Simulation summary

According to DFT (r2SCAN), Ni6MnHf (P6_3/mmc) has a K0 of 185 GPa.
According to DFT (r2SCAN), Cd4TeS3(331) (P-43m) has a surface formation energy of 0.48 J/m2.
At the the study of doping limits (r²SCAN+rVV10, against HSE06's band edges) level, Cd2SeS (P3m1) shows an n-type doping limit below the CBM of -0.79 eV, a p-type pinning level E_pin − E_VBM of -0.23 eV and a doping limit (lesser of n-type and p-type) of -0.79 eV.
At the r²SCAN+rVV10 level, Ca5Ge3O11 (P-1) shows a net magnetic moment μ of 0.00 μ_B/atom.
According to HSE06 with spin-orbit coupling where it matters, at 300 K, InCuTeS (I2_12_12_1) has a density of states effective mass of holes calculated with the HSE06 hybrid functional of 0.35 m₀.
At the r²SCAN+rVV10 level, luzonite-type Ga3InAs4(110) shows an electron affinity (semilocal DFT) of 4.32 eV and a semilocal ionization energy of 5.09 eV.
When InAgO2 (R-3m) is measured, the volume is 14.63 Å³/atom (diffraction). According to HSE06+D3, delafossite InAgO2 has a mean atomic volume of 14.4 Å3/atom.
At the r²SCAN, harmonic level, V5Si3N (P6_3/mcm) shows a softest optical mode frequency at the Γ point (r2SCAN, negative for an unstable mode) of 162 cm^-1, a highest q = 0 phonon frequency from the analytic part of the r2SCAN dynamical matrix of 721 cm^-1, a lowest r2SCAN vibrational frequency among modes that double the unit cell (negative for an imaginary mode) of 122 cm^-1, a r2SCAN most negative phonon frequency (0 if no imaginary modes) of 0 cm^-1, an ω_max (r2SCAN) of 722 cm^-1 and a ⟨ωph⟩ (r2SCAN) of 318 cm^-1.
At the RPBE level, Co7Fe9(110) (Pm-3m) shows a surface formation energy of 2.15 J/m2.
According to r²SCAN+rVV10, Cd4Se3S (Pmm2) has an Eb (hydrogenic donor) of 16.3 meV, an orbit radius of a donor electron in the hydrogenic model of 45.5 angstrom and an effective static dielectric constant seen by a point charge of 9.7.
According to RPBE, GaNbOs2(110) (Fm-3m) (slab: large) has a ΔE_F (RPBE) of -1.18 eV.
At the DFT (r2SCAN) level, IrMnY(110) (Imma) shows a workfunction of 3.52 eV.
At the RPBE level, Hf2ScSb(010) (Cmcm) shows a ΔE_O (RPBE) of -1.53 eV.
At the DFT (r2SCAN) level, Al2GaAg8(10-6) (P2_1/m) shows a workfunction of 4.40 eV.
At the r²SCAN+rVV10 level, the (40-1) surface of Ga3SbTe3 (Cm) (remark: may be polar) shows a surface formation energy of 0.55 J/m2.
At the optB86b-vdW level, TaZr2Te6 (C2/m) shows a mean atomic volume of 28.6 Å3/atom.
At the r²SCAN+D4 level, the (111) surface of VTe2I2 (C2/m) shows a surface formation energy of 0.14 J/m2.
At the DFT (r2SCAN) level, the (010) surface of BaAg2SnS4 (I222) shows an ionization potential of 5.60 eV.
According to PBE0, LaSb3O9 (Cmcm) has an Eg^PBE0 of 4.25 eV.
At the hybrid DFT (HSE06) level, Be2MgTe3 (Cmc2_1) shows a calculated Eg (direct) of 3.36 eV.
According to r²SCAN+U, CrSc3O6 (R-3) (remark: the magnetic order is undecided) has a net magnetic moment μ of 0.30 μ_B/atom.
According to r²SCAN0, Ba16O15S (Im-3m) has an E_f of -2.70 eV/atom.
At the DFT (r2SCAN) level, WYN2 (P6_3/mmc) shows a mean atomic volume of 11.6 Å3/atom.
According to DFT (r2SCAN), RuCa4O6 (R-3c) has a highest magnetic moment on any atom of 1.14 μB, a volume magnetization μ0M of 0.00 T and an energy of the lowest non-ferromagnetic order relative to the ferromagnetic state of -13 meV per magnetic atom.
At the DFT (r2SCAN) level, Sc16PtCu32Ga15 (Im-3m) shows a density ρ of 7.19 g/cc, an energy relative to the most stable decomposition products of 30 meV atom⁻¹, an energy of cohesion of 4.12 eV/atom and a density of states at the Fermi level of 0.36 per eV per atom.
According to r²SCAN+rVV10, InCdCuSe3(110) (I-42d) has a surface formation energy of 0.52 J/m2.
According to DFT (r2SCAN), Ruddlesden-Popper Ti2Ca3O7(110) has a surface formation energy of 1.08 J/m2.
At the DD-RSH-CAM, as a correction to r²SCAN+rVV10 level, SmNaSe2(10-14) (R-3m) (remark: about 1.7 eV less on a face of like energy; 4f levels left out) shows an E_vac − E_VBM (DD-RSH-CAM) of 5.79 eV and an EA (DD-RSH-CAM) of 2.79 eV.
According to DFT (r2SCAN), InZnPd(101) (Pnma) (remark: on (101), O next to In, H to Pd) has a H2O dissociation barrier starting from the gas-phase molecule at the r2SCAN level of 0.43 eV, a dissociation barrier of adsorbed H2O (r2SCAN) of 0.88 eV and a r2SCAN transition-state energy for H2O dissociation of 0.431 eV.
According to hybrid DFT (HSE06), InSc3S6 (C2/c) has a calculated Eg (direct) of 2.33 eV and a bandgap calculated with spin–orbit coupling (SOC) of 2.18 eV.
According to r²SCAN+rVV10, CdHgTeS (R3m) has a K0 of 50 GPa.
At the the study of adsorption in HSE06+D4 (starting from r²SCAN+rVV10's structures) level, GaZnAgTe3(010) (Cm) shows an E_ads(O) from HSE06+D4 of 1.68 eV, an E_ads(S) from HSE06+D4 of 0.30 eV and an oxygen adsorption energy minus sulfur adsorption energy using HSE06 with the D4 dispersion correction of 1.374 eV.